Computed values

compound	symmetry	case	expt.	theory	remark	result
K2MgTe2	Ibam	-	-	r2SCAN	-	shear modulus 8 GPa; Young's modulus 20 GPa
ilmenite NaSbO3	R-3	-	band gap = 3.6 eV (ilmenite), density = 4.8 g/cm³ (powder, commercial grade, about 95% pure)	HSE06+D3	-	theoretical least direct gap 5.15 eV; density 5.13 g/cm³; energy above competing phases -75 meV/atom
Zn₄BeS₅	I4̄	-	-	G0W0 from r²SCAN	-	electrons' onset of fast impact ionisation by G0W0 8.3 eV; holes' onset of fast impact ionisation by G0W0 12.4 eV; lifetime of electrons 15 eV above the conduction bottom by G0W0 0.66 fs; theoretical band gap by G0W0, as the ionisation rates use it 4.15 eV
SnGe₃O₈	P3₂21	(101̄1) surface	-	r2SCAN	-	surface energy 0.96 J/m²
alpha-BiB3O6	C2	-	band gap = 4.55 eV (single crystal), density = 4.896 g/cm³	HSE06	-	theoretical least direct gap 5.80 eV; theoretical band gap with spin-orbit coupling 4.93 eV; density 4.72 g/cm³; energy above competing phases -3 meV/atom
rock-salt lanthanum antimonide	Fm3̄m	(1 0 0) surface	-	r2SCAN	-	surface energy 0.54 J/m²
Sn₄S₅	I4/m	-	-	HSE06	-	theoretical band gap 0.00 eV
CuCd₂GaTe₄	I4̄2m	-	-	r²SCAN+rVV10	-	lattice thermal conductivity in its best direction at 300 K by the Boltzmann equation in r2SCAN 4.54 W/(m K)
ScAl₂CON	R3̄m	-	-	r2SCAN	-	shear modulus 135 GPa; Young's modulus 327 GPa
CaMgZnAs₂	P3m1	temperature: 300	-	Boltzmann equation in r²SCAN+rVV10	-	mean lattice thermal conductivity in r2SCAN with dispersion forces at 300 K 4.81 W/(m K); lattice thermal conductivity in its worst direction at 300 K by the Boltzmann equation in r2SCAN 3.74 W/(m K); ratio of the best direction's lattice thermal conductivity to the worst's at 300 K by the Boltzmann equation in r2SCAN 1.43; mean width of the phonons, as a share of their frequency, at 300 K by the Boltzmann equation in r2SCAN 1.18 %; share of the lattice thermal conductivity that is tunnelling between modes at 300 K by the Boltzmann equation in r2SCAN 2.11 %
PrPtSb	P63mc	-	-	r2SCAN	4f moments left out	magnetic moment 0.00 μB per atom
Ge(TeO₃)₂	P2₁/c	-	-	Boltzmann equation in the hybrid HSE06	-	share of the lattice thermal conductivity that is tunnelling between modes at 300 K by the Boltzmann equation in HSE06 3.05 %; ratio of the best direction's lattice thermal conductivity to the worst's at 300 K by the Boltzmann equation in HSE06 2.47; lattice thermal conductivity in its worst direction at 300 K by the Boltzmann equation in HSE06 4.33 W/(m K); mean width of the phonons, as a share of their frequency, at 300 K by the Boltzmann equation in HSE06 1.37 %; mean lattice thermal conductivity in HSE06 at 300 K 6.98 W/(m K)
Ca4Al2Si2O11	Cc	temperature: 300	-	HSE06	-	lattice thermal conductivity in HSE06 at 300 K in the best direction 2.56 W/(m K); mean lattice thermal conductivity with one isotope of each element at 300 K by the Boltzmann equation in HSE06 2.31 W/(m K); share of the heat-carrying phonons' scattering that is by four-phonon collisions at 300 K by the Boltzmann equation in HSE06 17.0 %; free path beyond which half of the heat is carried at 300 K by the Boltzmann equation in HSE06 1.7 nm; lattice thermal conductivity along a at 300 K by the Boltzmann equation in HSE06 2.31 W/(m K); lattice thermal conductivity along b at 300 K by the Boltzmann equation in HSE06 2.56 W/(m K)
Zr2MoSi2	P4/mbm	(310) surface	-	r2SCAN	-	work function 4.21 eV
CaVO2	Fd-3m	temperature: 300	-	Boltzmann equation in r²SCAN+U	-	mean width of the phonons, as a share of their frequency, in r2SCAN+U at 300 K 0.7 %
Ga₂GeTe	I4̄2d	-	-	HSEsol	-	volume 25.9 Å³ per atom